Computed values

Crystal & Space group & Case & Theory & Remark & Calculated band gap [eV] & measured \\
\hline
LiLa2AuO2Te2 & P-4m2 & +0.75% biaxial strain in the (001) plane & HSE & - & 2.1 & - \\
Zr$_{6}$MoTi$_{2}$N$_{3}$ & C2/m & uniaxially strained by -3% along [010] & PBEsol+DMFT & - & 0.0 & - \\
TaCu$_{3}$S$_{3}$Te & R3m & applied [0001]–[1-100] shear of +1.12% & r²SCAN & - & 1.7 & - \\
Al$_{5}$Ta & P4/mmm & - & HSEsol+SOC & - & 0.0 & - \\
Fe3MnCo2 & Cmmm & - & GGA-PBEsol & doubtful & 0.0 & - \\
Cd5Se3Te2 & R3m & +0.75% uniaxial strain along [0001] & HSE & - & 1.0 & CdSe0.6Te0.4 (hexagonal, P63mc): band gap 1.55 eV (film, optical absorption) \\
YIn3Cu4O8 & R-3m & - & GW (G₀W₀@r²SCAN) & - & 2.2 & - \\
AlGa$_{3}$NAs$_{3}$ & Pmm2 & - & GW (G₀W₀@HSE06) & - & 1.1 & - \\